Computed values

| Formula | Space group | System | Functional | Result | measured |
|---|---|---|---|---|---|
| monoclinic IrPtGeSi | No. 11 | - | PET-OMat-S (machine-learned potential) | volume 15.7 Å³ per atom | - |
| monoclinic Li₄H₃O₃Br | No. 11 | - | GGA-PBE | volume 12.4 Å³ per atom | volume 12.19 Å³/atom (diffraction) |
| rhombohedral Hf₂CN | No. 166 | Zr substitutional on Hf, on 1 of 14 sublattice sites | r²SCAN | substitution energy 0.15 eV | - |
| hexagonal intermetallic Mg₃Au (0001) | No. 194 | 17.0 Å thick | GGA-PBE | density of states within about 0.2 eV of the Fermi level 0.337 states/eV per atom | - |